When MnAu₄ [I4/m] is calculated with r²SCAN, the unit-cell parameter a is 6.521 angstrom, the c lattice constant is 4.007 angstrom, the D_calc is 16.43 g/cm^3 and the mean nearest-neighbour distance is 2.850 angstrom. As measured, it has a = 6.459, c = 4.042 Å (tetragonal Ni4Mo-type, X-ray diffraction) and a density of 16.7 g/cm³ (ordered tetragonal).